{"compound": "NaBa2O6I", "space_group": "No. 225", "method": "hybrid DFT (HSE06)", "computed band gap E_g [eV]": 4.56}
{"compound": "ordered In0.6Al0.4P0.4Sb0.6", "space_group": "No. 160", "system": "+3% biaxial strain in the (0001) plane, other dimensions held", "method": "DFT (r2SCAN)", "computed band gap E_g [eV]": 0.00}
{"compound": "Sr2PdCu", "space_group": "No. 160", "method": "HSE12", "computed band gap E_g [eV]": 0.00}
{"compound": "hexagonal FeGe", "space_group": "No. 191", "system": "-3% biaxial strain in the (10-10) plane", "method": "HISS", "computed band gap E_g [eV]": 0.00, "measured": "unstrained FeGe (hexagonal kagome (CoSn type), P6/mmm): band gap 0 eV (metallic, no gap)"}